Computed values

GGA-PBE predicts that ordered Sn0.5Ge0.5 [P-6m2] has a heat of formation of 0.04 eV/atom. GGA-PBEsol predicts that full-Heusler NbFe2Al(1 1 0) surface [Fm-3m] (8.4 Å film) (remark: doubtful) has an electron work function of 4.55 eV. PBE+D3(BJ) predicts that a nanosheet of InSb3Se3Te3 [Pm] (1 layer) has a heat of formation of -0.15 eV/atom. optB88-vdW predicts that the (0 0 1) facet of InScO3 (indium scandium oxide) [C2/m] (6.6 Å film) has a VBM depth below vacuum of 6.87 eV. vdW-DF-cx gives Ba5Al5Pb [P-6m2] an average DOS within approximately ±0.4 eV of the Fermi level of 0.446 states/eV per atom. GGA-PBEsol gives a neutral cadmium monovacancy (next to 1 S and 3 Se) in ordered CdS0.5Se0.5 [R3m] (28-atom cell) an average displacement of first-nearest-neighbor atoms away from the defect site of -0.256 angstrom and a largest displacement of a host atom of 0.306 angstrom. r²SCAN predicts that Ru2Fe4Co5Ni [I4/mmm] has a magnetic moment of 1.70 μB/atom. r²SCAN+rVV10 predicts that chromium substituting for molybdenum in MoVSe4 (molybdenum vanadium selenide) [P-6m2] (1 in 4) (remark: doubtful: it includes the strain energy of another functional's geometry) has a substitution energy E_sub of 1.17 eV. RPBE predicts that the (1 1 0) facet of Li-Mg compound Li3Mg2 [C2/m] (9.1 Å film) has an electron work function of 3.11 eV. GGA-PBE predicts that a neutral zirconium monovacancy in Zr2AlN (zirconium aluminum nitride) [P63/mmc] (32-atom cell) has an average DOS within approximately ±0.4 eV of the Fermi level of 0.393 states/eV per atom. SevenNet-0 (machine-learned potential) predicts that a neutral cadmium monovacancy (site 5 of 6) in Cd3S2Se [Cm] (36-atom cell, from the pure elements) has an E_form of 3.03 eV. PET-OMat-S (machine-learned potential) gives ordered TiNiGe0.5Si0.5 [Pmn21] a volume of 13.6 Å3/atom. GGA-PBE predicts that P substituting for O (next to 6 Mg) in Mg2ZnO3 [P-3m1] (1 in 27) has a net spin magnetic moment per cell of 1 μ_B and a largest atomic spin magnetic moment of 0.316 μ_B. HSE03 predicts that a nanosheet of Hf4Zr2Se7S5 (remark: doubtful: it includes the strain energy of another functional's geometry) has a mixing enthalpy ΔH_mix with respect to Hf2ZrS6 and Hf2ZrSe6 in the same 2D structure of -1.063 meV per atom. When AlN (P63mc) is measured, the ionisation energy is 9.5 eV (air-exposed epitaxial film, unchanged after sputter and anneal, synchrotron ARUPS). HSE06 gives rock salt aluminum nitride(0 0 1) surface (8.1 Å film) a VBM depth below vacuum of 5.62 eV. LDA predicts that a nanosheet of ordered GeS0.25Se0.25Te0.5 [Pm] (2 layers) (remark: doubtful) has a VBM depth below vacuum of 4.61 eV. GGA-PBEsol gives the (100) surface of WMo [Cmmm] (4.7 Å film) a surface energy σ of 4.13 J/m^2. revPBE predicts that tetragonal hafnium oxide(1 0 0) surface (5.4 Å film) has a surface energy σ of 1.53 J/m^2. As measured, GaTe (P63/mmc) has a smallest direct gap of 1.45 eV (film, optical transmission). PBEsol+D3 predicts that a sheet of epsilon-GaTe [P-6m2] (3 layers) has a computed Eg (direct) of 0.987 eV. When Mg0.5Cd0.5 (Pmma) is measured, the volume is 21.31 Å³/atom (diffraction). r²SCAN gives ordered Mg0.5Cd0.5 [Amm2] a volume of 20.9 Å3/atom. When Pd5InAs (P4/mmm) is measured, a = 3.987, c = 6.985 Å (powder XRD). GGA-PBE gives Pd5InAs (palladium indium arsenide) [P4/mmm] a length of lattice vector a of 4.051 angstrom and a c of 7.083 angstrom. In experiments on Hf0.5Ti0.5O2 (orthorhombic, Pbcn), the optical gap is 3.42 eV (film, annealed, indirect allowed transition, XPS Hf:Ti 0.38:0.62, optical absorption). r²SCANh predicts that ordered Hf0.5Ti0.5O2 [I41/a] has a computed bandgap of 4.52 eV. r²SCAN predicts that palladium substituting for platinum in Pt-Ni-Al compound PtNiAl2 [I4/mmm] (1 in 8) has a length of lattice vector a of 4.118 angstrom, a c of 12.46 angstrom, a ⟨d⟩ from the doped site to its 14 NNs of 2.761 angstrom and a relative change in volume per atom of -0.176 %. GGA-PBEsol predicts that YSc2AlN4 (yttrium scandium aluminum nitride) [Cm] has a G_VRH of 122.2 GPa, a Hill-averaged Young's modulus of 300.2 GPa, a VRH Poisson's ratio of 0.228, a longitudinal wave speed cL in a polycrystal of 8.527 km/s and an aggregate shear-wave velocity VS of 5.062 km/s. GGA-PBEsol gives a neutral Zn vacancy (site 1 of 3) in CdZn5O6 [R3] (24-atom cell) (remark: doubtful: the moment doesn't fit the electron count, so bands are partly filled on this k-mesh) a net spin magnetic moment per cell of 1.2 μ_B and a largest atomic spin magnetic moment of 0.266 μ_B. r²SCAN gives the (0001) facet of Li-Zn compound LiZn3 [P63/mmc] (4.4 Å film) a computed bandgap of 0.00 eV. Experimentally, ZrS2 (P-3m1) has a formation enthalpy of -576.9 kJ/mol (at 298 K). r²SCAN+rVV10 predicts that ZrS2 [P63mc] (remark: doubtful: it includes the strain energy of another functional's geometry) has a heat of formation of -1.85 eV/atom. GGA-PBEsol gives Hf2Zr2TiN5 [R-3m] a length of lattice vector a of 3.160 angstrom and a c of 38.66 angstrom. GGA-PBE predicts that bromine substituting for selenium in a sheet of hafnium diselenide (7.14% Br) (remark: doubtful: the moment doesn't fit the electron count, so bands are partly filled on this k-mesh) has a net spin magnetic moment per cell of 0.500 μ_B and a largest atomic spin magnetic moment of 0.044 μ_B. GGA-PBEsol predicts that palladium at a substitutional site in platinum (1 in 27) (remark: doubtful) has an average DOS within approximately ±0.4 eV of the Fermi level of 1.547 states/eV per atom. r²SCAN gives a neutral aluminum monovacancy in aluminum antimonide (54-atom cell, Sb-rich) (remark: doubtful: it includes the strain energy of another functional's geometry) an E_form of 2.45 eV. RPBE gives the (010) surface of Cu2InAlO4 [C2/m] (4.6 Å film) a CBM depth below vacuum of 3.93 eV.